With HSE06 hybrid DFT, we obtain for Cu3PSe4 [I-42m] a calculated Eg of 0.95 eV. When Cu3PSe4 (Pmn21) is measured, the band gap is 1.35 eV (optical band gap).
With r2SCAN meta-GGA, we obtain for Cu3TaS4 [Pmn21] a calculated Eg of 1.09 eV. In experiments on Cu3TaS4 (P-43m), the band gap is 2.83 eV (powder, optical spectroscopy).
With HSE06 hybrid DFT, we obtain for CsS2 [I-42d] a calculated Eg of 2.82 eV.
With r2SCAN+rVV10, we obtain for C16H16CuN2O5 [P-1] a calculated Eg of 1.86 eV.